DFT results

| Compound | Symmetry | System | Method | Remark | Result | experiment |
|---|---|---|---|---|---|---|
| Al2LaO6Sc | #164 | - | DFT (PBE) | - | reciprocal of the direction-averaged inverse hole effective mass 1.742 m0 | - |
| Ge9Pb | #160 | - | DFT (PBEsol) | - | mean atomic volume 24.5 Å3/atom | - |
| 4H-carborundum | - | +1.6% biaxial strain in the (11-20) plane, other dimensions held | PBE+rVV10L | - | calculated lowest direct bandgap 3.186 eV | unstrained SiC (cubic, F-43m): smallest direct gap 6.0 eV (300 K) |
| PdCuNiSn | F-43m | - | SCAN | - | calculated energy gap 0.00 eV | - |
| elemental sulfur | #152 | - | DFT (PBEsol) | - | reciprocal of the direction-averaged inverse hole effective mass 0.863 m0 | - |
| AuInP2 | #115 | - | PET-OMat-S (machine-learned potential) | - | bulk elastic modulus 62 GPa | - |
| L12 Ni3Fe | Pm-3m | +2% biaxial strain in the (001) plane | rev-vdW-DF2 | - | electronic DOS in a window of about ±0.2 eV centered on the Fermi energy 0.809 states/eV per atom; spin polarization P close to the Fermi level -61.76 %; max. atomic spin moment m_s 2.849 Bohr magnetons; strain energy per atom 6.729 meV/atom; average of the two in-plane principal stresses (tension taken as positive) 4.624 GPa | unstrained Ni3Fe (Cu3Au type, Pm-3m): ordered moment 2.99 μB (for Fe, ordered state) |
| O6Pb2SnTi | #25 | +3.6% shear strain between [010] and [001] | LDA+U | doubtful | reciprocal of the direction-averaged inverse hole effective mass 0.670 m0 | - |
| HfO6Sr2Zr | #87 | -1.5% biaxial strain in the (001) plane | HSE06@PBE | - | calculated energy gap 5.74 eV | - |
| Ga2SeS | R3m | - | PBE+D3(BJ) | without LO-TO splitting | maximum zone-center phonon frequency (no LO-TO splitting) 332 cm^-1 | GaSe0.5S0.5 (alloy, layered hexagonal, P63/mmc): highest zone-centre phonon 340 cm⁻¹ (Raman spectroscopy) |
| MgO2Sr | #123 | - | r2SCAN meta-GGA | - | mean atomic volume 14.0 Å3/atom | - |
| copper(I) gallium oxide | #156 | - | r2SCAN+D4 | doubtful: the average over energy may be far from the value at the Fermi level itself, and can even change the other way | electronic DOS in a window of about ±0.2 eV centered on the Fermi energy 0.333 states/eV per atom | - |
| AlBiLiNbO6 | #6 | - | HSE06@PBE | - | calculated lowest direct bandgap 4.787 eV | - |
| rock-salt SrO | Fm-3m | - | DFT-LDA | - | conduction-band effective mass 0.50 m0 | electron mass 0.77 m_e (polaron, Hall mobility) |
| Ga2InN3 | #164 | - | GFN1-xTB (tight binding) | - | mean atomic volume 12.0 Å3/atom | - |
| AlPS2Te2 | C2 | +1.5% biaxial strain in the (001) plane | PBE+D3(BJ) | - | calculated lowest direct bandgap 0.477 eV | - |
| Ca2O6SnZr | #225 | - | DFT (PBE) | - | formation enthalpy -2.61 eV/atom | - |
| Zn2SSe | R3m | - | DFT (PBE) | - | mean atomic volume 21.8 Å3/atom | - |
| BaO6SrZr2 | #123 | +5.4% shear strain between [100] and [001] | optB88-vdW | - | conduction-band effective mass 0.47 m0 | - |
| GeNi2PtSi2 | #6 | - | DFT (PBEsol) | - | mean atomic volume 12.9 Å3/atom | - |
| NiPtRu2 | #156 | - | DFT (PBE) | without LO-TO splitting | maximum zone-center phonon frequency (no LO-TO splitting) 273 cm^-1 | - |
| Y3Sc2InN6 | Cm | - | PET-OMat-S (machine-learned potential) | - | mean atomic volume 13.4 Å3/atom | - |
| Mg5O6Zn | #157 | at 20 GPa | DFT (PBEsol) | - | calculated lowest direct bandgap 3.569 eV | - |
| GeMgO4Sn2 | - | nanosheet, +1.6% uniaxial strain along a shortest lattice vector, other dimensions held | DFT (PBEsol) | - | reciprocal of the direction-averaged inverse hole effective mass 3.895 m0; strain energy per atom 1.560 meV/atom; σ_2D (uniaxial, tensile positive) 0.867 N/m | - |